When Sr3SSe2 [P-3m1] (+1% uniaxial strain along [1-100]) is calculated with HISS, the V/N is 30 A^3/atom.
When ordered Sn0.5Ge0.125Si0.375 [R3m, #160] is calculated with optB88-vdW, the V/N is 29 A^3/atom.
We ran PET-OMAD-S (machine-learned potential) on AgAuRb2Te2 [C2/m, #12] and found that its V/N is 40 A^3/atom.
We ran GGA-PBEsol on Hg2MgSe2Te [Imm2, #44] and found that its V/N is 30 A^3/atom.
We ran HSE on bct silicon [I4/mmm, #139] (at 4 GPa) and found that its V/N is 20 A^3/atom. In the lab, Si (Fd-3m) at ambient pressure shows a volume of 20.02 Å³/atom (300 K, diffraction).
We ran r2SCAN+D3(BJ) on thionyl chloride (SOCl2) [P21/m, #11] and found that its V/N is 24 A^3/atom.
When In2B4P3Sb3 [P3m1] is calculated with GGA-PBEsol, the V/N is 19 A^3/atom.
We ran MACE-MPA-0 (machine-learned potential) on ordered Cd0.75Zn0.25Te0.75S0.25 [Pmm2, #25] and found that its V/N is 32 A^3/atom.
When AgBZn2 [R3m, #160] is calculated with r²SCAN, the V/N is 13 A^3/atom.
When Al2HfPt4Y [P-6m2, #187] is calculated with GGA-PBEsol, the V/N is 18 A^3/atom.
We ran PET-MAD-S 1.6 (machine-learned potential) on O6PbRaW [P312, #149] and found that its V/N is 17 A^3/atom.
When ordered Ga0.25Al0.75As0.75Sb0.25 [Amm2, #38] is calculated with HSE, the V/N is 25 A^3/atom.
We ran HISS on LaS2Y [R-3m, #166] and found that its V/N is 23 A^3/atom.
We ran PET-OMat-S (machine-learned potential) on BiFeB2O6 [R-3] (remark: not the ground state) and found that its V/N is 11 A^3/atom.
When Au4Cr [C2/m, #12] (+1.5% biaxial strain in the (001) plane) is calculated with GGA-PBEsol, the V/N is 17 A^3/atom.
We ran SOGGA on CuTi4 [I4/m, #87] and found that its V/N is 15 A^3/atom.